hexagonal Mg2Ni (P6222) | EAM (force field) (remark: doubtful: it relaxed to a cell whose proportions differ from the given one's by over 8%) | average volume per atom 19.2 Å³ per atom; vs experimental value: volume 17.25 Å³/atom (diffraction)
Hf2RuPdAs2 (I-42d, #122) | DFT-HSE06 | average volume per atom 18.4 Å³ per atom
Ba2ScBiO6 (R-3, #148) | DFT-PBEsol | average volume per atom 14.6 Å³ per atom
TiVGe2 (Pmm2, #25), -1.5% biaxial strain parallel to (100) | DFT-r2SCAN | average volume per atom 15.0 Å³ per atom
chalcopyrite AgInSe2 (I-42d, #122), +1.6% strain applied along the [001] axis | DFT-PBEsol | average volume per atom 27.3 Å³ per atom; vs experimental value: unstrained AgInSe2 (I-42d): volume 27.00 Å³/atom (diffraction)
VCrPt6 (P4/mmm), -0.75% biaxial strain in the (001) plane | MACE-MPA-0 (machine-learned potential) | average volume per atom 15.0 Å³ per atom
NaCuHgSiS4 (I-4, #82) | HSE12s | average volume per atom 21.7 Å³ per atom
Sc3TiSn2N2 (P3m1, #156), -0.8% biaxial strain parallel to (0001) | DFT-r2SCAN | average volume per atom 16.0 Å³ per atom
Ag4InGaAl2S8 (Amm2) | DFT-HSE06 | average volume per atom 22.2 Å³ per atom
monoclinic NaSbS2 (C2/c, #15), relaxed from C2/c | DFT-r2SCAN | average volume per atom 24.1 Å³ per atom; vs experimental value: NaSbS2 (P-1): volume 23.95 Å³/atom (diffraction)
TiAuAl (P6_3/mmc, #194) | r2SCAN+SOC | average volume per atom 16.1 Å³ per atom
Sb3Ga3N5As (P3m1, #156), -0.5% biaxial strain parallel to (0001) | rev-vdW-DF2 | average volume per atom 17.5 Å³ per atom
In5AlP6 (Pm, #6) | MACE-MPA-0 (machine-learned potential) | average volume per atom 25.6 Å³ per atom
Mg3CdZn2Te6 (Cm, #8) | DFT-HSE06 | average volume per atom 32.3 Å³ per atom
Li3BiSe4 (I-42m, #121) | DFT-r2SCAN | average volume per atom 25.9 Å³ per atom
AuNi2IO6 (R3, #146) | DFT-PBEsol (remark: doubtful: the cells may be in different spin or electronic states, so their differences needn't come from the stated change) | average volume per atom 11.1 Å³ per atom
ZnHg4Se2Te3 (I-4m2, #119), -1% biaxial strain parallel to (001) | DFT-PBEsol | average volume per atom 30.8 Å³ per atom
Rh2CoBi (I4/mmm, #139) | DFT-PBEsol | average volume per atom 15.1 Å³ per atom
C10H10O4Te2 (P-1, #2), external pressure of 0.5 GPa | HSE06+D3 | average volume per atom 11.1 Å³ per atom
Mg4HfZrFe2Rh8 (I4/mmm, #139) | DFT-PBEsol | average volume per atom 14.7 Å³ per atom
C38H22 (P2_1/c, #14) | r2SCAN+D3(BJ) (remark: doubtful: the cell isn't fully relaxed) | average volume per atom 10.2 Å³ per atom; vs experimental value: volume 10.64 Å³/atom (173 K, diffraction)
ZnAl2B6 (P6/mmm, #191), P6/mmm configuration, 42% heteroatomic pairs | DFT-PBEsol | average volume per atom 8.6 Å³ per atom
Ti4Rh4Sb3As (P-43m, #215) | DFT-PBEsol | average volume per atom 18.1 Å³ per atom
Mo2PtS6 (C2/m, #12), external pressure of 6 GPa | HSE06+D3(BJ) | average volume per atom 16.4 Å³ per atom